Simulation summary

Calculations on AlB2-type ZrB2 (ε_biax = -1% in the (10-10) plane) with GGA-PBEsol yield an average volume per atom of 9.9 A^3/atom. Experimentally, unstrained ZrB2 (P6/mmm) has a volume of 10.18 Å³/atom (diffraction).

Calculations on half-Heusler LiZnP (-1% uniaxial deformation along [001]) with LDA yield a total energy per atom referenced to zero strain of 0.572 meV per atom and a uniaxial tensile stress (negative in compression) of -1.271 GPa.

With AM05, we obtain for CuAl2-type AgIn2 a density of states within about 0.2 eV of the Fermi energy of 0.399 states/eV per atom.

Calculations on ZB GaAs with PET-OMAD-S (machine-learned potential) yield a polycrystalline shear modulus in the Voigt-Reuss-Hill approximation of 37.47 GPa, a Young's modulus E in the Hill approximation of 93.97 GPa, an elastic constant C11 of 96.98 GPa, an elastic constant C12 of 46.94 GPa, an elastic constant C44 of 49.12 GPa and a highest Gamma-point phonon wavenumber of the calculated cell of 255.1 cm-1. Measurements on GaAs (F-43m) find a shear modulus of 46.6 GPa, a Young's modulus of 117 GPa, a C11 of 118.8 GPa (single crystal, 300 K), a C12 of 53.72 GPa (zincblende, single crystal, 298 K, adiabatic) and a C44 of 59.4 GPa (at room temperature, on a single crystal).

With r²SCAN, we obtain for B2 PdCu (-1% uniaxial deformation along [110]) (remark: without LO-TO splitting) a highest optical phonon frequency at Γ of 218 cm-1.

With GGA-PBEsol, we obtain for wurtzite AlN (space group P6_3mc, no. 186) (under 3 GPa) a relative volume variation of -1.437 %.

Calculations on TiCl2 (space group Fm-3m, no. 225) with HSE06 yield a computed band-gap energy of 3.19 eV.

With HSE06@PBE, we obtain for BaMg2Sb2 (space group P-3m1, no. 164) (ε_biax = -1.6% in the (0001) plane) a computed minimum direct band gap of 2.121 eV.

With GGA-PBE, we obtain for L10 NiCu (space group P4/mmm) an average volume per atom of 11.3 A^3/atom.

Calculations on cubic BAs (space group F-43m, no. 216) (ε_biax = +0.8% in the (111) plane) with BLYP yield a computed band-gap energy of 1.43 eV. Experiment gives unstrained BAs (cubic (zinc blende), F-43m) a band gap of 1.82 eV (single crystal, 300 K, UV-visible absorption).

Calculations on TiTaAg2 (space group P-6m2) with PET-OMAD-S (machine-learned potential) (remark: without LO-TO splitting) yield a highest optical phonon frequency at Γ of 210 cm-1.

With GGA-PBE, we obtain for Sr5Pb3 (space group I4/mmm, no. 139) a bulk modulus K of 21 GPa.